Calculated properties

formula	symmetry	observed	theory	atomic volume [Å3/atom]
NiFe	Pm3̄m, No. 221	NiFe (P4/mmm): volume 11.49 Å³/atom (diffraction)	MEAM (force field)	11.6
W₂TaN₃	R32, No. 155	-	rSCAN	10.3